Calculated properties

At the TM level, a substitutional lanthanum impurity at the barium site in Ba2BiTaO6 (R-3) (1 in every 8 substituted) shows a total spin magnetic moment of the cell of 1 Bohr magnetons and a largest on-site spin moment of 0.301 Bohr magnetons.
At the r2SCAN meta-GGA level, a 2D form of Sn2O3 (R-3) (2 monolayers) shows an electron affinity (EA) of 2.51 eV.
At the DFT (PBEsol) level, a sheet of ZrPt4S5Se5 (Cm) (1 layer) shows a calculated E_g of 0.82 eV.
At the HSE06 hybrid DFT level, a Hg4ZnSe2Te3(11-20) slab (R3m) (8.9-Å-thick slab) (remark: doubtful: it includes the strain energy of another functional's geometry) shows a surface energy of 0.08 J m-2.
According to r2SCAN meta-GGA, Zn substituting for In (9-fold site) in La5In3O (Fmmm) (1 in 12) (remark: doubtful: the average over energy may be far from the value at the Fermi level itself, and can even change the other way) has an electronic density of states near the Fermi level (within about 0.4 eV) of 0.843 states/eV per atom.
According to OFR2, a neutral antimony monovacancy (site 2 of 3) in In2Al2AsSb3 (Pm) (pure-element reservoirs, 32-atom supercell) (remark: doubtful: it includes the strain energy of another functional's geometry) has a ΔE_f of 2.29 eV.
According to DFT-LDA, a MnFeSn4(100) slab (I422) (9.7-Å-thick slab) has a net magnetization of 0.62 μ_B/atom.
According to r2SCAN meta-GGA, Hf3Ir5B2 (P4/mbm) has a lattice parameter a of 9.236 Å and a lattice parameter c of 3.374 Å. As measured, it has a = 9.264, c = 3.307 Å (single crystal, single-crystal X-ray diffraction).
According to r2SCAN meta-GGA, a substitutional nickel impurity at the zinc site (site 1 of 4) in CdZn7O8 (Amm2) (1 in every 14 substituted) has a lattice parameter a of 6.653 Å, a b-axis lattice constant of 7.738 Å, a lattice parameter c of 7.947 Å, an average distance from the dopant site to its 4 nearest neighbors of 1.970 Å and a relative change in volume per atom of -0.374 %.
At the PBEsol+D3(BJ) level, a SrLaAuSTe2(010) slab (Cmcm) (7.2-Å-thick slab) (remark: doubtful: it includes the strain energy of another functional's geometry) shows a surface energy of 0.92 J m-2.
At the optB86b-vdW level, a sheet of ZrSeTe (P63mc) (1 layer) (remark: doubtful: it includes the strain energy of another functional's geometry) shows a formation energy per atom of -1.03 eV atom⁻¹.
According to HSE06 hybrid DFT, trigonal BaSi2 (P-3m1) has an electronic density of states near the Fermi level (within about 0.4 eV) of 0.212 states/eV per atom.